Computed values

formula  symmetry  system  theory  remark  result  experiment
Bi2YS4Cl  C2/m  P = 0.5 GPa  hybrid DFT (HSE06)  -  calculated smallest direct gap 2.805 eV  -
PbSnSe2  Amm2  -  rVV10  -  calculated smallest direct gap 0.525 eV  -
corundum-type In2S3  -  -  hybrid DFT (HSE06)  -  calculated smallest direct gap 1.716 eV; hole mass (harmonic mean over directions) 0.666 m_e  In2S3 (β, tetragonal, spinel type, I41/amd): smallest direct gap 2.03 eV
Y3CuSnSe7  P63  -  hybrid DFT (HSE06)  -  calculated smallest direct gap 2.003 eV  -
fcc Ar  Fm-3m  -  HSE06+D3  -  calculated smallest direct gap 10.20 eV  band gap 14.16 eV (solid)
K3LuH2F4  C2/m  -  B3PW91  -  calculated smallest direct gap 6.095 eV  -
stannite Cu2CdSnSe4  I-42m  -  hybrid DFT (HSE06)  -  calculated smallest direct gap 0.633 eV  band gap 0.9 eV
C2H5N11O2  P-1  at 4.5 GPa  M05-2X  -  calculated smallest direct gap 5.958 eV  -
Ag2Se  Cmcm  -  hybrid DFT (HSE06)  -  calculated smallest direct gap 1.467 eV; shear modulus (Hill average) 7.40 GPa; Young's modulus (Hill average) 19.91 GPa; Poisson's ratio (Hill average) 0.346; longitudinal speed of sound in a polycrystal 2.170 km/s; transverse speed of sound in a polycrystal 1.054 km/s  Ag2Se (P212121): band gap 0.2 eV (polycrystal)
CuAgCdSiSe2Te2  C2  at the lattice parameters of CuAgZnSiSe2Te2  hybrid DFT (HSE06)  -  calculated smallest direct gap 1.236 eV  -
Sr5PbS6  P-31m  -  r2SCAN0  -  calculated smallest direct gap 4.445 eV  -
Ga3BPAs2Sb  P1  -  HSE12s  -  calculated smallest direct gap 1.110 eV  -
BTe  Fmm2  -  rev-vdW-DF2  -  calculated smallest direct gap 2.324 eV  -
Cd2HgTe3  P3m1  -  hybrid DFT (HSE06)  -  calculated smallest direct gap 0.485 eV  -
La4Cu4O4SSe3  P4mm  +1.6% axial strain along [110] at fixed cross-section  evGW0@PBEsol  -  calculated smallest direct gap 2.700 eV  -
C4H10F4GeS2  P21/c  -  HSE06+D3(BJ)  -  calculated smallest direct gap 6.007 eV  -
Cu2ZnSnSe4  I-42m  -  hybrid DFT (HSE06)  -  calculated smallest direct gap 0.622 eV  Cu2ZnSnSe4 (kesterite, I-4): band gap 1.0 eV (approximate value)
Li2HgGeS2Se2  Fmm2  ε_biax = +1% in the (001) plane  DSH  -  calculated smallest direct gap 2.588 eV  -
Zr2NiS4  Cm  -3% uniaxial deformation along [010]  hybrid DFT (HSE06)  -  calculated smallest direct gap 0.547 eV  -
Ga3BN3P  Cm  P = 6 GPa  hybrid DFT (HSE06)  doubtful  calculated smallest direct gap 0.650 eV  -
C14H6Br2O2  P-1  P = 8 GPa  rVV10  -  calculated smallest direct gap 0.848 eV  -
C26H10F4S4  P21/c  P = 0.5 GPa  r2SCAN+D3(BJ)  -  calculated smallest direct gap 2.210 eV  -
TeSe3O8  C2  -  hybrid DFT (HSE06)  -  calculated smallest direct gap 4.055 eV  -
ordered In0.1Ga0.1Al0.8As0.4P0.6  Pm  ε_biax = +0.75% in the (001) plane  GLLB-SC  -  calculated smallest direct gap 2.526 eV  -
C6H7N3OS  P21/c  P = 2 GPa  DD-r2SCANH  -  calculated smallest direct gap 4.354 eV  -
C2HgN2Se2  C2/m  at 2 GPa  r2SCAN+D3(BJ)  -  calculated smallest direct gap 2.252 eV  -
HgPb3S3Se  R3m  -  LAK  -  calculated smallest direct gap 1.172 eV  -
Bi2Se5  C2/m  -  HSE06+D3(BJ)  -  calculated smallest direct gap 1.040 eV  -
NaYbO2  R-3m  -  hybrid DFT (HSE06)  4f levels left out  calculated smallest direct gap 5.881 eV  band gap 4.5 eV (optical absorption)
ordered TiS1.5Se0.5  Pm  -  HSE06+D3(BJ)  doubtful  calculated smallest direct gap 0.533 eV  -
ordered Zn0.5Hg0.5S0.5Se0.5  P3m1  -  DFT (PBEsol)  -  calculated smallest direct gap 0.209 eV  -
Sn2SeSO10  C2  P = 3 GPa  DFT (PBEsol)  -  calculated smallest direct gap 2.372 eV  -